First-principles data

crystal, symmetry, case, method, remark, result, observed
Cs3MnBr5, I4/mcm, -, r²SCAN+U+rVV10, -, shear elastic modulus 8 GPa; modulus of elasticity 20 GPa, -
magnesium beryllium sulfide (MgBeS₂), Pca2₁, -, r2SCAN, -, density 2.23 g/cm3; signed distance to the hull of all other phases (positive above) 60 meV per atom; crystal binding energy relative to isolated atoms 4.24 eV/atom, -
niobium vanadium oxide (Nb₂V₄O₉), P3̄c1, -, r²SCANh, -, theoretical direct gap E_g^dir 1.32 eV; bandgap calculated with spin–orbit coupling (SOC) 1.28 eV; density 5.47 g/cm3, -
barium yttrium ruthenium oxide (Ba₃YRuO₆), R3̄c, -, HSE06, with a line 94% as strong at 453 cm⁻¹, frequency ω of the mode with the highest IR intensity at the HSE06 level 380 1/cm, -
terbium niobate, P2/c, -, HSE06, 4f levels left out, theoretical band-gap energy 5.0 eV, -
SnWO4, Pnna, -, r2SCAN, -, density 7.36 g/cm3; signed distance to the hull of all other phases (positive above) 2 meV per atom; crystal binding energy relative to isolated atoms 5.79 eV/atom, -
beryllium platinum oxide (BePtO₃), R3̄c, temperature: 300, r2SCAN, -, "r2SCAN Boltzmann-transport lattice thermal conductivity κ_l along the best-conducting direction at 300 K 29.31 W/(m·K); r2SCAN-BTE orientationally averaged lattice thermal conductivity at 300 K in the isotopically pure limit 25.22 W/(m·K); 4-phonon to total scattering rate ratio for heat-carrying modes (phonon BTE, r2SCAN, 300 K) 10.6 %; thermal-conductivity-weighted median phonon mean free path at 300 K from r2SCAN BTE calculations 70.1 nm; κ_L along a at 300 K (BTE, r2SCAN) 23.00 W/(m·K); phonon thermal conductivity along b at 300 K from r²SCAN Boltzmann transport calculations 23.00 W/(m·K)", -
potassium nickel cobalt oxide (KNi₂CoO₆), Cmcm, element: Co, r²SCAN+U, -, Co EFG V_zz -0.97 10²¹ V/m²; asymmetry parameter of the electric field gradient at the cobalt site 0.43; quadrupolar coupling constant (C_Q) of ⁵⁹Co 9.90 MHz; resonance frequency of the highest NQR transition of ⁵⁹Co 2.08 MHz, -
Au₂SiTe₃, Cmc2₁, -, r²SCAN+rVV10, -, shear elastic modulus 18 GPa; modulus of elasticity 49 GPa, -
Ti5Be2B8, Amm2, -, r2SCAN, -, density 4.25 g/cm3; signed distance to the hull of all other phases (positive above) 29 meV per atom; crystal binding energy relative to isolated atoms 6.27 eV/atom; total density of states (TDOS) at E_F 0.23 per eV per atom, -
yttrium orthoaluminate, P6₃cm, "temperature: 300, grain: 20", "Boltzmann equation in PET-MAD, on a structure that the potential relaxed and DFT didn't", -, "average lattice thermal conductivity at 300 K for a grain size of 20 nm (BTE, machine-learning potential) 3.71 W/(m·K)", -
intermetallic YMg₃Rh, P2₁/m, -, r2SCAN, -, bulk modulus K 56 GPa, -
S₆As₄O₆ (101̄4), R3̄m, -, r²SCAN+rVV10, -, ionisation energy 6.2 eV, -
alpha-neodymium metaborate, -, -, r2SCAN, -, average volume per atom 10 Å3/atom, volume 10.18 Å³/atom (diffraction)
HgB4N4, P-6m2, (0001) surface, r2SCAN, -, surface formation energy 0.1 J m-2, -
BiYSb₂O₈, P2/c, -, r2SCAN, -, average volume per atom 13 Å3/atom, -
cinnabar-type cadmium telluride, -, -, HSE06+D3, -, theoretical band-gap energy 1.1 eV, "CdTe (cubic, F-43m): band gap 1.45 eV"
Ba3PtS2, I4/mmm, (001) surface, r2SCAN, -, surface formation energy 0.4 J m-2, -
Ga₄In₆Sc₂Bi₄O₂₁, Cm, -, "r²SCAN, from the optical spectrum", -, "ω_p,intra 3.95 eV", -
tungstenite (tungsten disulfide), P6₃/mmc, -, HSE06, -, "N_v*K* (electrons, HSE06) 5.7; HSE06 electron effective mass along the lightest direction 0.53 m₀; HSE06 electron effective mass along the heaviest direction 0.54 m₀; minimum same-k energy spacing from the lowest conduction band to the next near the conduction band minimum in HSE06 0.72 eV; assured electron complexity factor (HSE06) 5.7; assured m*_DOS,e (HSE06) 1.73 m₀", -
germanium telluride, Cmc2₁, -, r²SCAN+D4, -, density 5.92 g/cm3; signed distance to the hull of all other phases (positive above) 35 meV per atom, "GeTe (R3m): density 6.17 g/cm³ (single crystal, 298 K)"
YCdSnSbO7, Imma, -, r2SCAN, -, density 6.62 g/cm3; signed distance to the hull of all other phases (positive above) -19 meV per atom; crystal binding energy relative to isolated atoms 5.02 eV/atom, -
ordered Cs₂Te₁.₅S₁.₅, P1, -, r²SCAN+rVV10, -, theoretical band-gap energy 1.2 eV, -
ScGe2SbSe5, P3m1, -, "Meep, on r²SCAN+rVV10 with the gap of HSE06", -, wire-grid extinction ratio (ER) at λ = 365 nm 38.7 dB; transmission of the wire grid at 365 nm 67 %, -